{"compound": "Ga2PN", "space_group": "P-4m2", "method": "r²SCAN0", "calculated electronic band gap [eV]": 2.20}
{"compound": "HfZr2N3 (hafnium zirconium nitride)", "space_group": "P-6m2", "system": "+0.5% biaxial strain in the (0001) plane", "method": "PBEsol", "calculated electronic band gap [eV]": 0.00}
{"compound": "BaTi3O6 (barium titanium oxide)", "space_group": "P4/mmm", "system": "at 6 GPa", "method": "PBEsol", "calculated electronic band gap [eV]": 0.00}
{"compound": "Sn3SSe5", "space_group": "R3", "system": "+0.75% biaxial strain in the (0001) plane", "method": "PBE+D3", "calculated electronic band gap [eV]": 0.41, "expt.": "unstrained Sn3SSe5 (alloy, P-3m1): optical gap 1.41 eV (300 K, piezoreflectance)"}
{"compound": "In5GaAlN7 (indium gallium aluminum nitride)", "space_group": "R3m", "system": "+2.4% biaxial strain in the (0001) plane", "method": "HSE06+D3(BJ)-ATM", "calculated electronic band gap [eV]": 0.82}
{"compound": "ordered Cd0.75Hg0.25S", "space_group": "Pm", "method": "PBE+D3(BJ)", "calculated electronic band gap [eV]": 0.70}
{"compound": "Ga2AlN3 (gallium aluminum nitride)", "space_group": "P3m1", "method": "HSE06@PBE", "calculated electronic band gap [eV]": 3.44, "expt.": "Ga2AlN3 (alloy, P63mc): band gap 4.09 eV (film, photoluminescence peak)"}
{"compound": "TlCl (thallium chloride)", "space_group": "Fm-3m", "system": "+2.25% uniaxial strain along [001], other dimensions held", "method": "GW (G0W0 from PBE)", "calculated electronic band gap [eV]": 4.04, "expt.": "unstrained TlCl (cubic, Pm-3m): band gap 3.2 eV"}
{"compound": "ordered In0.5Al0.5Sb", "space_group": "P-4m2", "system": "-1% uniaxial strain along [100]", "method": "PBE+D3(BJ)", "calculated electronic band gap [eV]": 0.48}
{"compound": "BaSrRu2O6 (barium strontium ruthenium oxide)", "space_group": "Amm2", "system": "+2.4% biaxial strain in the (001) plane", "method": "PBE", "calculated electronic band gap [eV]": 0.00}
{"compound": "Pb2V2Te5 (lead vanadium telluride)", "space_group": "P-3m1", "method": "r²SCAN+rVV10", "calculated electronic band gap [eV]": 0.00}
{"compound": "AgInCl4 (silver indium chloride)", "space_group": "C2/m", "method": "HSE06", "calculated electronic band gap [eV]": 2.69}
{"compound": "NbOS", "space_group": "Cmmm", "system": "at 3 GPa", "method": "r2SCAN", "calculated electronic band gap [eV]": 0.00}
{"compound": "edgarbaileyite (Hg6Si2O7)", "system": "-1% biaxial strain in the (010) plane", "method": "HSE06@PBE", "calculated electronic band gap [eV]": 2.20}
{"compound": "MgCu2SiO4", "space_group": "P-3m1", "method": "LDA", "calculated electronic band gap [eV]": 0.00}
{"compound": "ordered W0.5Mo0.5S2", "space_group": "P-6m2", "method": "PBE0@PBE", "calculated electronic band gap [eV]": 1.96, "expt.": "W0.5Mo0.5S2 (alloy, P63/mmc): band gap 1.4 eV (photoluminescence at ambient conditions)"}
{"compound": "VCo2PtSi2 (vanadium cobalt platinum silicide)", "space_group": "P21/m", "method": "PBE", "calculated electronic band gap [eV]": 0.00}
{"compound": "AuCuSn2 intermetallic", "space_group": "C2/m", "system": "-2% uniaxial strain along [001]", "method": "PBE", "calculated electronic band gap [eV]": 0.00}
{"compound": "zincblende InP", "space_group": "F-43m", "system": "+2.4% shear strain between [110] and [001]", "method": "HSE03", "calculated electronic band gap [eV]": 1.23, "expt.": "unstrained InP (cubic (-43m), F-43m): band gap 1.35 eV"}
{"compound": "ordered Si0.5Ge0.5", "space_group": "Ama2", "system": "-2% uniaxial strain along [010]", "method": "PBE", "calculated electronic band gap [eV]": 0.20, "expt.": "Si0.5Ge0.5 (alloy, amorphous): optical gap 1.45 eV (film, hydrogenated a-Si,Ge:H, about 50 at.% Ge, glow discharge, Tauc plot)"}
{"compound": "diaspore-type HGaO2", "system": "-0.75% uniaxial strain along [010]", "method": "HSE06@PBE", "calculated electronic band gap [eV]": 5.40, "expt.": "HGaO2 (α, Pnma): optical gap 5.27 eV (direct allowed transition, sol-gel dip-coated film on quartz, UV-VIS absorption)"}
{"compound": "Ba3ZrHf2O9", "space_group": "P4/mmm", "system": "+3% uniaxial strain along [001]", "method": "HSE06@PBE", "calculated electronic band gap [eV]": 5.15}
{"compound": "CaAl2ZrO6 (calcium aluminum zirconium oxide)", "space_group": "Imm2", "system": "on the lattice of PbAl2ZrO6", "method": "LDA", "calculated electronic band gap [eV]": 3.43}
{"compound": "cubic SrTiO3", "space_group": "Pm-3m", "system": "+2% uniaxial strain along [110]", "method": "LDA", "calculated electronic band gap [eV]": 1.72, "expt.": "unstrained SrTiO3 (perovskite, Pm-3m): band gap 3.25 eV (indirect)"}